Simulation summary

compound & symmetry & case & lab value & functional & remark & result \\
\hline
ScNi$_{4}$Si (scandium nickel silicide) & No. 65 & - & - & r²SCAN & - & shear modulus 86 GPa; Young's modulus 223 GPa \\
EuTe (europium monotelluride) & No. 216 & - & EuTe (rock-salt, Fm-3m): formation enthalpy -389.9 kJ/mol (298 K) & r2SCAN+rVV10 & - & formation energy -1.55 eV/atom \\
Sr$_{2}$MnMoO$_{6}$ (strontium manganese molybdenum oxide) & No. 148 & - & Sr2MnMoO6 (P21/c): volume 12.81 Å³/atom (diffraction) & r²SCAN & - & volume 12.7 Å³/atom \\
SnNa$_{2}$P$_{4}$O$_{12}$ & No. 85 & - & - & r²SCAN & - & volume 12.7 Å³/atom \\
SrFe2Si2 & I4/mmm & - & - & r²SCAN & - & density 4.77 g/cm³; energy above competing phases 102 meV/atom; cohesive energy 4.34 eV/atom; states at Fermi level 0.35 per eV per atom \\
Fe$_{2}$GeSe$_{5}$ & No. 5 & - & - & r²SCAN & - & formation energy -0.30 eV/atom \\
NiBO3 & Cmcm & - & - & a test of r2SCAN+U's magnetic order (no splitting calculated) & - & mean altermagnetic splitting in HSE06 0.000 eV \\
Ca$_{2}$Al$_{2}$Se$_{5}$ (calcium aluminum selenide) & No. 4 & - & - & HSE & - & computed least direct gap 3.39 eV \\
Nb$_{2}$O$_{3}$I$_{3}$ & No. 5 & - & - & the learned potential PET-MAD, at its own relaxed structure and not DFT's & - & volume in a learned potential, at its own relaxed structure 26.44 Å³ per atom; formation energy in a learned potential, at its own relaxed structures -1.711 eV per atom; energy above rivals in a learned potential, at its own relaxed structures 109 meV per atom \\
LaI$_{2}$ (lanthanum diiodide) & No. 164 & - & - & r2SCAN+rVV10 & - & net magnetic moment 0.03 μB/atom \\
Zn$_{2}$La$_{4}$Sb$_{5}$As$_{3}$ & No. 25 & - & - & r2SCAN+rVV10 & - & density 6.80 g/cm³; cohesive energy 4.12 eV/atom; states at Fermi level 0.232 per eV per atom \\
LaCoPH & P4/nmm & - & - & r²SCAN & - & volume 15.2 Å³/atom \\
PbCsClF$_{2}$ & No. 127 & - & - & r2SCAN+rVV10 & - & formation energy -2.39 eV/atom \\
intermetallic Hf$_{2}$ZrV$_{3}$Al$_{3}$ & No. 166 & - & - & r²SCAN & - & net magnetic moment 0.11 μB/atom \\
tetragonal Pb$_{2}$CsCl$_{5}$ & - & - & volume 30.19 Å³/atom (223 K, diffraction) & GGA-PBE & - & volume 32.8 Å³/atom \\
NbHfSCl$_{7}$ & No. 2 & - & - & r2SCAN+rVV10 & - & formation energy -1.79 eV/atom \\
CaP$_{2}$N$_{4}$ & No. 82 & - & - & r²SCAN & - & shear modulus 79 GPa; Young's modulus 199 GPa \\
WNF$_{3}$ & No. 36 & spin-paired calculation & - & r2SCAN+U+rVV10 & - & formation energy -2.07 eV/atom \\
ZrSnSe$_{3}$ (zirconium tin selenide) & No. 148 & - & - & HSE06+D3 & - & volume 26.4 Å³/atom \\
Mn3(BO3)2 & Pnnm & - & - & a study of an altermagnet's splitting in HSE06 (with r2SCAN+U's k-mesh correction) & from a coarse k-mesh & mean altermagnetic splitting in HSE06 0.038 eV \\
TmAgTe2 & #166 & element: Ag & - & r2SCAN, harmonic & - & lowest optical phonon at Γ (negative if imaginary) by r2SCAN 39 cm⁻¹; highest phonon at Γ without the LO shift by r2SCAN 135 cm⁻¹; lowest phonon among the waves that double the cell (negative if imaginary) by r2SCAN -20 cm⁻¹; most imaginary phonon (negative, or 0 if there is none) by r2SCAN -20 cm⁻¹; top of the phonon spectrum by r2SCAN 158 cm⁻¹ \\
Na2CoGaO4 & R-3m & - & - & r2SCAN+U & - & net magnetic moment 0.00 μB/atom \\
Ba2CuZrO5 & P4/mmm & - & - & GGA-PBEsol & - & density 6.33 g/cm³; states at Fermi level 0.10 per eV per atom \\
TbMnO$_{4}$ (terbium manganese oxide) & No. 141 & - & - & r2SCAN+U & - & density 5.83 g/cm³; energy above competing phases 117 meV/atom \\